1. Cu3AgGa2Al2Te8 in C2, +0.8% biaxial strain in the (001) plane: HSE06 a 8.647 Å, cell length b 12.53 Å, lattice parameter c 8.504 Å, crystallographic density Dx 5.454 g/cm³, mean nearest-neighbor separation 2.627 Å, minimum distance from Te to its nearest neighbors 2.593 Å
2. CrCo2PdN in P4/mmm: r2SCAN E_form -0.12 eV atom⁻¹
3. In2ZrCl6 in R-3: LDA (remark: doubtful: the result may have an error that comes from the set-up or the analysis) CBM effective mass 1.64 m_0
4. tetragonal WO3 in P4/ncc, uniaxially strained by +1.5% along [001]: r2SCAN (remark: doubtful) hole conductivity effective mass (directional harmonic mean) 1.823 m_0
5. Cd2HgSe2Te in Cm: Stillinger-Weber (force field) Hill shear modulus 22.87 GPa, Hill Young's modulus EH 59.34 GPa, Poisson's ratio (Voigt–Reuss–Hill average) 0.297, polycrystalline longitudinal sound velocity 3.464 km/s, transverse sound velocity vt of the polycrystalline aggregate 1.860 km/s, elastic Debye temperature θD 199.5 K
6. CsOsF6 in R-3m, uniaxially strained by +0.5% along [1-100]: r2SCAN magnetic moment per atom 0.38 μB per atom
7. RuSe2 in P42/mnm: PBEsol computed bandgap 0.00 eV; vs measured: RuSe2 (Pa-3): band gap 0.9 eV
8. SrFe2Se4 in I4/m, +2.4% biaxial strain in the (001) plane, other dimensions held: HSE06 computed bandgap 0.00 eV
9. K3In2Br5 in I4/mmm: evGW@r2SCAN computed minimum direct band gap 3.600 eV
10. Pd2Au3AgIn3 in P-62m, at 5 GPa: r2SCAN volume 17.5 Å³/atom
11. AgCd5 in I4/mcm: PBEsol (remark: doubtful: the cell is unstable against strain in DFT) second-order elastic constant C11 60.75 GPa, second-order elastic constant C12 78.27 GPa, second-order elastic constant C13 40.92 GPa, second-order elastic constant C33 141.2 GPa, second-order elastic constant C44 23.27 GPa
12. BeHg3S2Te2 in R3m: PBEsol crystallographic density Dx 7.269 g/cm³, mean nearest-neighbor separation 2.438 Å, a 4.205 Å, lattice parameter c 41.62 Å, mean bond length between the Hg site and its 4 nearest neighbours 2.650 Å
13. Nb4Mn4Ni4Tl3Ga in P-43m: HISS (remark: not the ground state) magnetic moment per atom 0.92 μB per atom
14. CeSeF in P63/mmc: r2SCAN E_form -3.16 eV atom⁻¹
15. Hf2NbVN4 in P-1, P-1 chemical order, 60% hetero-pairs: PBEsol+SOC (remark: doubtful: it includes the strain energy of another functional's geometry) E_form -1.52 eV atom⁻¹
16. ordered SrCaSi0.5Ge0.5 in Imma, +3% (001) biaxial strain, out-of-plane dimension fixed: GLLB-SC (remark: doubtful) hole conductivity effective mass (directional harmonic mean) 0.788 m_0
17. C9H8INO2S in P-1, at 6 GPa: HSE06+D3(BJ) (remark: doubtful: the cell isn't fully relaxed) computed bandgap 3.14 eV
18. ordered Hf0.5Zr0.5O2 in I41/a, -0.5% biaxial strain parallel to (001): r2SCAN volume 11.0 Å³/atom
19. LiAg2VS3Se in Cm: vdW-DF3-opt2 (remark: doubtful) CBM effective mass 2.38 m_0
20. CsK2InBr4 in I4/mmm, at 4 GPa: HSE06 computed minimum direct band gap 2.788 eV, hole conductivity effective mass (directional harmonic mean) 0.328 m_0
21. Hf2Pt2Co2ZnGa in P-4m2, at 1.5 GPa: r2SCAN D(E) averaged from about 0.2 eV below to about 0.2 eV above EF 0.231 states/eV per atom, near-EF spin polarization 95.87 %, max. atomic spin moment ms 1.555 Bohr magnetons
22. L12 Pt3Al, +2% biaxial strain parallel to (111): MEAM (force field) energy relative to the unstrained structure 12.46 meV per atom, mean biaxial stress (tension positive) 6.577 GPa
23. MgNi2Cl6 in C2/m: LDA CBM effective mass 1.77 m_0
24. Ag3PS4 in P-43m: HSE06 computed bandgap 0.94 eV; vs measured: Ag3PS4 (Pmn21): band gap 2.43 eV (powder, diffuse reflectance)
25. CaRuFeGe2 in I-4m2: PBEsol magnetic moment per atom 0.35 μB per atom
26. VCrB4 in Pmma, constrained to the VWB4 lattice: rVV10+SOC D(E) averaged from about 0.4 eV below to about 0.4 eV above EF 0.544 states/eV per atom, max. atomic spin moment ms 1.515 Bohr magnetons, largest orbital moment magnitude on any atom 0.023 Bohr magnetons
27. YPdAl5 in P4/mmm: HSE06 D(E) averaged from about 0.2 eV below to about 0.2 eV above EF 0.268 states/eV per atom, Hill shear modulus 66.26 GPa, Hill Young's modulus EH 161.4 GPa, second-order elastic constant C11 203.8 GPa, second-order elastic constant C12 21.04 GPa, second-order elastic constant C13 51.66 GPa
28. C8H6Se2 in P21/c, at 6 GPa: HISS computed bandgap 2.92 eV
29. TiW in P42/mmc: LDA (remark: doubtful: it includes the strain energy of another functional's geometry) E_form -0.04 eV atom⁻¹
30. Nb5Ir7 in Pmm2: PBEsol D(E) averaged from about 0.4 eV below to about 0.4 eV above EF 0.808 states/eV per atom
31. Hf2Mn4Al3 in P-3m1: PET-OMat-S (machine-learned potential) (remark: without LO-TO splitting) ω_max(Γ) 342 cm-1
32. PbZnS2O8 in P-3: TASK CBM effective mass 0.98 m_0